Task: estimate the SevenNet-l3i5 (machine-learned potential) result for rhombohedral TlBiSe2 (thallium bismuth selenide) [R-3m, No. 166] (keeping the TlBiS2 lattice) (remark: without LO-TO splitting).
Answer: highest phonon wavenumber at q = 0 (without LO–TO splitting) 153 cm^-1

Q: What does GGA-PBEsol give for rutile-type ruthenium dioxide (under 9 GPa pressure)?
A: The V/N is 10.0 Å³ per atom.
Experimentally, RuO2 (P42/mnm) at ambient pressure has a volume of 10.45 Å³/atom (diffraction).

Task: estimate the non-SCC DFTB (tight binding) result for beta-quartz silica (biaxially strained by -1.6% in the (0001) plane).
Answer: energy relative to the unstrained structure 2.875 meV/atom and mean biaxial stress (tension positive) -2.199 GPa

Q: What does GGA-PBEsol give for an ultrathin sheet of tin magnesium zinc oxide Sn6MgZnO8 (ε_biax = +2% in plane)?
A: The energy relative to the unstrained structure is 6.505 meV/atom and the mean in-plane 2D stress (positive = tensile) is 1.503 N/m.

Task: estimate the GGA-PBEsol result for orthorhombic intermetallic TaVRe [Imma, No. 74] (uniaxial strain ∥ [001]: +2%, transverse dimensions constant).
Answer: mean nearest-neighbour (NN) spacing 2.680 Å, minimum first-shell distance around Re 2.554 Å and longest Re–X distance (X = first-shell neighbor) 2.573 Å

Task: estimate the LDA result for monoclinic hafnium tungsten titanium silicide HfWTi2Si4 [Pm, No. 6].
Answer: E_form -0.66 eV per atom

Q: What does GGA-PBEsol give for Nb7Co6 mu phase (biaxially strained by +2% in the (0001) plane)?
A: The ε_⊥ (normal to the (0001) plane) is -1.560 %.

Task: estimate the r²SCAN result for cubic niobium nitride.
Answer: V/N 10.7 Å³ per atom
In the lab, it shows a volume of 10.57 Å³/atom (diffraction).

Task: estimate the PBE+SOC result for InAlSb2 [P-4m2] (at 8 GPa).
Answer: V/N 28.9 Å³ per atom

Task: estimate the r²SCAN result for cubic intermetallic Ni3Fe [Fm-3m, No. 225].
Answer: calculated band gap E_g 0.00 eV

Task: estimate the GGA-PBEsol result for orthorhombic magnesium zinc oxide MgZn5O6 [C222, No. 21] (+1.5% uniaxial strain parallel to [001]).
Answer: longest Mg–X distance (X = first-shell neighbor) 1.968 Å and average transverse strain -0.648 %

Q: What does LAK give for delafossite LaCuO2 [R-3m, No. 166]?
A: The calculated direct band gap is 2.883 eV.